First-principles data

We ran HSE06 on ordered Zr0.25Ti0.25Hf0.5O2 (#21) (lattice parameters set to ZrTiGe2O8 values) and found that its computed VBM–CBM gap is 5.04 eV. We ran N12 on ordered BaAl1.5Ga0.5Te4 (#111) and found that its computed VBM–CBM gap is 1.32 eV. When ordered Mg0.6Zn0.2Cd0.2 (#44) is calculated with HSE06, the formation energy from the elements is -0.03 eV/atom. Measurements on InAs (F-43m) find a Poisson's ratio of 0.3, a longitudinal speed of sound of 4.2 km/s and a transverse speed of sound of 2.35 km/s. Measurements on InAs (sphalerite, F-43m) find a Vickers hardness of 3.3 GPa. When InAs (indium arsenide) (#136) is calculated with r²SCAN, the elastic modulus C33 is 103.7 GPa, the elastic modulus C44 is 21.23 GPa, the Poisson's ratio from the Hill-averaged bulk and shear moduli is 0.407, the Vickers hardness HV from an empirical formula is 1.576 GPa, the longitudinal wave speed cL in a polycrystal is 3.565 km s⁻¹ and the polycrystalline shear wave velocity is 1.411 km s⁻¹. We ran r²SCAN on Sn3HfO8 (tin hafnium oxide) (#65) and found that its computed minimum direct energy gap is 2.656 eV. When SrScSn (P4/nmm) is calculated with GGA-PBEsol, the elastic modulus C33 is 57.22 GPa, the elastic modulus C44 is 20.05 GPa, the ħω_p (directional average) is 2.112 eV, the ωp (basal plane) is 2.233 eV, the intraband plasma frequency ωp (E ∥ c) is 1.848 eV and the orientation-averaged ρλ product is 22.38 10⁻¹⁶ Ω m². When ordered AlClI0.5Br1.5 (#1) is calculated with PBEsol+D3, the computed VBM–CBM gap is 3.29 eV. When Sc5AlN6 (scandium aluminum nitride) (#10) is calculated with r2SCAN0, the V/N is 10.8 Å3/atom. We ran HSE06+D3(BJ) on ordered PtS0.75Se1.25 (#156) (biaxially strained by +3% in the (0001) plane, cell otherwise fixed) (remark: doubtful: it relaxed to a cell whose proportions differ from the given one's by over 8%) and found that its N(E) within ~0.4 eV of EF is 0.163 states/eV per atom, its energy difference ΔE with respect to the unstrained lattice is 30.00 meV/atom and its average in-plane normal stress (+ tensile, − compressive) is 8.259 GPa. We ran GGA-PBEsol on K2NaI3 (potassium sodium iodide) (#71) and found that its effective mass of electrons is 0.30 mₑ. Experiment gives SnCl2 (Pnma) a cohesive energy of 207.9 kcal/mol (atomization energy from thermochemical data). We ran AFQMC on SnCl2 (tin chloride) (#11) and found that its E_coh per atom is 3.221 eV/atom. When intermetallic Sr2BaIn (#99) is calculated with r²SCAN, the V/N is 47.4 Å3/atom. When AlGeTe (R-3m) is calculated with PET-OMat-S+D3(BJ) (machine-learned potential), the V/N is 27.8 Å3/atom. When AuAlSe2 (gold aluminum selenide) (#84) is calculated with r²SCAN, the D_calc is 5.433 g/cm3, the mean nearest-neighbour distance is 2.432 Å, the length of lattice vector a is 6.091 Å and the unit cell dimension c is 6.291 Å. We ran MACE-MPA-0 (machine-learned potential) on intermetallic CuZn2Al6 (#189) and found that its formation energy from the elements is 0.00 eV/atom. When AgSnI3 (silver tin iodide) (#1) is calculated with GGA-PBEsol (remark: doubtful), the wavenumber of the lowest-lying optical phonon at the Brillouin zone centre (negative if imaginary) is 15.67 cm-1, the average high-frequency dielectric constant is 8.121 and the n∞ (orientational average) is 2.850. We ran PET-OMAD-S (machine-learned potential) on GaB3As3P (#156) and found that its wavenumber of the lowest-lying optical phonon at the Brillouin zone centre (negative if imaginary) is 64.63 cm-1. We ran GGA-PBEsol on Ba6MgZnS8 (R32) and found that its computed VBM–CBM gap is 1.86 eV. When Sr2ThCu2S5 (strontium thorium copper sulfide) (#12) is calculated with HISS+SOC, the computed VBM–CBM gap is 2.20 eV. Experimentally, CsGaS2 (C2/c) has a volume of 30.83 Å³/atom (diffraction). We ran r²SCAN on CsGaS2 (I4/mcm) and found that its V/N is 28.2 Å3/atom. When stannite BeCu2SnSe4 is calculated with PBE0-1/3 (remark: doubtful: the cell isn't fully relaxed), the V/N is 21.5 Å3/atom. When ordered Cd0.4Zn0.6S0.6Se0.4 (#44) (biaxially strained by +3% in the (010) plane, cell otherwise fixed) is calculated with GGA-PBEsol (remark: doubtful: two programs disagree under PBEsol), the energy difference ΔE with respect to the unstrained lattice is 18.07 meV/atom. When ZnSeF (#5) ((001) biaxial strain, ε = +1.6%) is calculated with HSE06 (remark: without LO-TO splitting), the highest optical phonon frequency at Γ is 498 cm-1. We ran rVV10 on intermetallic Lu2ZnIn (#123) and found that its N(E) within ~0.4 eV of EF is 0.629 states/eV per atom. We ran GGA-PBEsol on ordered Mg0.75Zn0.25S0.5Se0.25Te0.25 (#6) and found that its computed VBM–CBM gap is 2.00 eV. We ran r²SCAN on Na2YScS4 (P-3m1) and found that its effective mass of electrons is 0.72 mₑ. As measured, Ti3Au (Pm-3n) has a volume of 16.54 Å³/atom (diffraction). We ran MS-PBEl on beta-Ti3Au (#223) and found that its V/N is 16.5 Å3/atom. When Au3NbTe4 (gold niobium telluride) (#215) ((110) biaxial strain, ε = -1%) is calculated with r²SCAN, the wavenumber of the lowest-lying optical phonon at the Brillouin zone centre (negative if imaginary) is 35.31 cm-1, the average high-frequency dielectric constant is 9.880 and the n∞ (orientational average) is 3.143. We ran GGA-PBEsol on Sr2LaNbO6 (strontium lanthanum niobium oxide) (#148) and found that its effective mass of electrons is 0.85 mₑ. We ran MS0 on Ba2Cu3P (barium copper phosphide) (#25) and found that its N(E) within ~0.2 eV of EF is 0.410 states/eV per atom. We ran HISS on BaAs2P (#12) and found that its computed VBM–CBM gap is 1.22 eV. We ran r2SCAN+SOC on ordered W0.5Mo1.5Ta (#35) and found that its N(E) within ~0.2 eV of EF is 0.528 states/eV per atom.